Calculated properties

formula  symmetry  functional  cell length a [Å]  lattice parameter c [Å]  observed
RhGa$_{3}$  P4$_{2}$/mnm  r2SCAN+D3  6.463  6.513  a = 6.481, c = 6.527 Å (powder XRD)
Sm$_{2}$Ti$_{2}$O$_{5}$S$_{2}$  I4/mmm  RPBE  3.862  23.513  a = 3.819, c = 22.964 Å (diffraction)